First-principles data

DFT (LDA) predicts that AgCu3O2 [Cmce] has a calculated lowest direct band-gap energy E_dir of 0.475 eV.

DFT-HSE06 predicts that the (110) surface plane of Pb4TeSSe2 [P4mm] (film thickness 12.3 Å) has a calculated lowest direct band-gap energy E_dir of 1.268 eV.

r2SCAN+rVV10 gives BiSbSe2Te [P2/m] a calculated lowest direct band-gap energy E_dir of 0.516 eV. Experiment gives BiSbSe2Te (alloy, R-3m) a band gap of 0.16 eV (300 K, onset of infrared transmittance).

DFT-PBEsol predicts that the (11-20) surface plane of Ca2SeTe [R3m] (film thickness 9.5 Å) has a calculated lowest direct band-gap energy E_dir of 2.488 eV.

HSE03 gives the (11-20) surface plane of Al5P2As3 [R3m] (film thickness 8.0 Å) a calculated lowest direct band-gap energy E_dir of 1.993 eV.

PBE0@PBE gives antifluorite Rb2Se [Fm-3m] a calculated lowest direct band-gap energy E_dir of 3.690 eV.

HSE06@PBE gives the (010) surface plane of CSi2N4 [P21/m] (film thickness 5.5 Å) a calculated lowest direct band-gap energy E_dir of 3.887 eV.

WC gives the (110) surface plane of alpha-cesium chloride [Pm-3m] (film thickness 8.6 Å) a calculated lowest direct band-gap energy E_dir of 4.447 eV. In the lab, bulk CsCl (Pm-3m) shows a band gap of 8.1 eV.